Simulation summary

crystal	space group	system	functional	result	experimental value
double perovskite Ba2CaTeO6	-	at 3 GPa	DFT (PBEsol)	a 8.301 angstrom; crystallographic density Dx 6.251 g cm⁻³; mean distance to the closest neighbouring atom 2.158 angstrom	Ba2CaTeO6 (cubic double perovskite (elpasolite type), Fm-3m) at ambient pressure: a = 8.354 Å (single crystal, 293 K, single-crystal X-ray diffraction); Ba2CaTeO6 (perovskite-type, Fm-3m) at ambient pressure: density = 6.04 g/cm³ (X-ray density)
FePtNi	#156	+1% biaxial strain in the (0001) plane	DFT (PBEsol)	a 2.667 angstrom; c 6.205 angstrom; crystallographic density Dx 13.45 g cm⁻³; mean distance to the closest neighbouring atom 2.507 angstrom; shortest bond length from Pt to its first coordination sphere 2.637 angstrom; longest center-to-vertex distance in the Pt coordination polyhedron 2.667 angstrom	-
HgZnTe2	#115	-1.5% biaxial strain in the (110) plane	DFT (PBE)	a 4.533 angstrom; c 6.359 angstrom; crystallographic density Dx 6.629 g cm⁻³; mean distance to the closest neighbouring atom 2.731 angstrom; shortest bond length from Hg to its first coordination sphere 2.850 angstrom; longest center-to-vertex distance in the Hg coordination polyhedron 2.850 angstrom	-
ZrTi3O8	#8	+3% biaxial strain in the (010) plane	DFT (PBEsol)	a 10.87 angstrom; lattice constant b 3.745 angstrom; c 7.878 angstrom; crystallographic density Dx 4.021 g cm⁻³; mean distance to the closest neighbouring atom 1.921 angstrom; shortest bond length from Ti to its first coordination sphere 1.860 angstrom	-
C16 Zr2Rh	-	-1.5% biaxial strain in the (001) plane	r2SCAN meta-GGA	a 6.395 angstrom; c 5.744 angstrom; crystallographic density Dx 8.068 g cm⁻³; mean distance to the closest neighbouring atom 2.779 angstrom; shortest bond length from Rh to its first coordination sphere 2.779 angstrom; longest center-to-vertex distance in the Rh coordination polyhedron 2.872 angstrom	unstrained Zr2Rh (I4/mcm): a = 6.496, c = 5.605 Å
tantalum pentoxide	#65	+1% biaxial strain in the (100) plane	DFT (PBEsol)	a 3.819 angstrom; lattice constant b 13.15 angstrom; c 3.905 angstrom; crystallographic density Dx 7.486 g cm⁻³; mean distance to the closest neighbouring atom 1.943 angstrom; shortest bond length from Ta to its first coordination sphere 1.910 angstrom	unstrained Ta2O5 (β, orthorhombic): density = 8.18 g/cm³
cubic double perovskite strontium chromium rhenium oxide	-	-	PBE+U	a 7.925 angstrom	a = 7.815 Å (powder, X-ray diffraction)
Ti2N2O	Cmc21	-4.5% uniaxial strain along [100]	DFT (PBE)	a 9.639 angstrom; lattice constant b 6.200 angstrom; c 5.545 angstrom; crystallographic density Dx 2.801 g cm⁻³; mean distance to the closest neighbouring atom 1.847 angstrom; shortest bond length from N to its first coordination sphere 1.909 angstrom	-
Co3Ni2Si10	#12	-3% biaxial strain in the (001) plane	DFT (PBEsol)	a 11.54 angstrom; lattice constant b 5.163 angstrom; c 8.548 angstrom; crystallographic density Dx 5.214 g cm⁻³; mean distance to the closest neighbouring atom 2.266 angstrom; shortest bond length from Co to its first coordination sphere 2.255 angstrom	-
Sn6SiO8	#186	+1% uniaxial strain along [0001]	DFT (PBE)	a 7.392 angstrom; c 12.18 angstrom; crystallographic density Dx 5.004 g cm⁻³; mean distance to the closest neighbouring atom 1.959 angstrom; shortest bond length from Sn to its first coordination sphere 2.093 angstrom; longest center-to-vertex distance in the Sn coordination polyhedron 2.115 angstrom	unstrained Sn6SiO8 (P63mc): a = 7.374, c = 11.96 Å (diffraction)
YCI	-	two-dimensional (2D) nanosheet, +3% uniaxial strain along a shortest lattice vector	DFT (PBE)	a 4.028 angstrom; lattice constant b 7.296 angstrom; mean distance to the closest neighbouring atom 2.263 angstrom; vertical height h between the lowest and highest atoms 6.893 angstrom; shortest bond length from C to its first coordination sphere 1.325 angstrom; longest center-to-vertex distance in the C coordination polyhedron 1.325 angstrom	-
Ir5Sn7	I4mm	-	DFT (PBE)	a 8.664 angstrom; c 6.555 angstrom; crystallographic density Dx 12.10 g cm⁻³; mean distance to the closest neighbouring atom 2.674 angstrom	-
GeSiO4	#82	-3% biaxial strain in the (001) plane	DFT (PBEsol)	a 4.824 angstrom; c 7.617 angstrom; crystallographic density Dx 3.086 g cm⁻³; shortest bond length from Si to its first coordination sphere 1.641 angstrom; longest center-to-vertex distance in the Si coordination polyhedron 1.641 angstrom; lattice strain Δd/d0 of the (001) planes 2.143 %	-
CaMnN2	#194	-	DFT (PBE)	a 3.082 angstrom; c 10.62 angstrom; crystallographic density Dx 4.676 g cm⁻³; mean distance to the closest neighbouring atom 2.147 angstrom; shortest bond length from Mn to its first coordination sphere 2.061 angstrom; longest center-to-vertex distance in the Mn coordination polyhedron 2.061 angstrom	-
Ga3Al3N5P	Cm	+1.5% biaxial strain in the (001) plane	DFT (PBEsol)	a 12.31 angstrom; lattice constant b 3.304 angstrom; c 7.638 angstrom; crystallographic density Dx 4.339 g cm⁻³; mean distance to the closest neighbouring atom 1.952 angstrom; shortest bond length from Al to its first coordination sphere 1.854 angstrom	-
HfTi3Si4	#47	at 2.5 GPa	r2SCAN meta-GGA	a 3.679 angstrom; lattice constant b 3.823 angstrom; c 8.463 angstrom; crystallographic density Dx 6.061 g cm⁻³; mean distance to the closest neighbouring atom 2.653 angstrom; shortest bond length from Hf to its first coordination sphere 2.653 angstrom	-
GeSi2C2	#160	-	DFT (PBEsol)	a 3.206 angstrom; c 41.68 angstrom; crystallographic density Dx 4.103 g cm⁻³; mean distance to the closest neighbouring atom 1.960 angstrom; shortest bond length from Si to its first coordination sphere 1.875 angstrom; longest center-to-vertex distance in the Si coordination polyhedron 2.359 angstrom	-
Pt3Zn3AlSn	#38	at 3 GPa	DFT (PBE)	a 4.197 angstrom; lattice constant b 7.264 angstrom; c 8.207 angstrom; crystallographic density Dx 12.30 g cm⁻³; mean distance to the closest neighbouring atom 2.609 angstrom; shortest bond length from Pt to its first coordination sphere 2.537 angstrom	-
Ag2GeO2	#15	-	DFT (PBEsol)	a 8.026 angstrom; lattice constant b 8.544 angstrom; c 5.529 angstrom; crystallographic density Dx 7.079 g cm⁻³; mean distance to the closest neighbouring atom 1.997 angstrom; β angle of the conventional unit cell 127.6 degrees	-
Cu2SSe	P3m1	+0.75% uniaxial strain along [0001]	DFT (PBE)	a 3.883 angstrom; c 17.25 angstrom; crystallographic density Dx 5.265 g cm⁻³; mean distance to the closest neighbouring atom 2.312 angstrom; shortest bond length from S to its first coordination sphere 2.248 angstrom; longest center-to-vertex distance in the S coordination polyhedron 2.402 angstrom	-
Sc2Ge2Te5	#164	-1% biaxial strain in the (0001) plane	rVV10	a 4.192 angstrom; c 17.38 angstrom; crystallographic density Dx 5.482 g cm⁻³; mean distance to the closest neighbouring atom 2.947 angstrom; shortest bond length from Ge to its first coordination sphere 3.004 angstrom; longest center-to-vertex distance in the Ge coordination polyhedron 3.032 angstrom	-
manganese telluride	#194	-0.5% biaxial strain in the (0001) plane	DFT (PBEsol)	a 3.952 angstrom; crystallographic density Dx 7.212 g cm⁻³; mean distance to the closest neighbouring atom 2.760 angstrom; shortest bond length from Te to its first coordination sphere 2.760 angstrom; longest center-to-vertex distance in the Te coordination polyhedron 2.760 angstrom; lattice strain Δd/d0 of the (0001) planes 0.389 %	unstrained MnTe (NiAs type, P63/mmc): a = 4.12, c = 6.69 Å; unstrained MnTe (hexagonal, P63/mmc): density = 6 g/cm³ (298 K)
Bi3AlO6	#146	+3% biaxial strain in the (0001) plane	DFT (PBE)	a 6.000 angstrom; c 14.47 angstrom; crystallographic density Dx 8.280 g cm⁻³; mean distance to the closest neighbouring atom 2.093 angstrom; shortest bond length from O to its first coordination sphere 1.974 angstrom; longest center-to-vertex distance in the O coordination polyhedron 2.033 angstrom	-
Cd2SSe	#156	-1.5% biaxial strain in the (11-20) plane	DFT (PBEsol)	a 4.187 angstrom; c 6.780 angstrom; crystallographic density Dx 5.332 g cm⁻³; mean distance to the closest neighbouring atom 2.542 angstrom; shortest bond length from S to its first coordination sphere 2.515 angstrom; longest center-to-vertex distance in the S coordination polyhedron 2.546 angstrom	-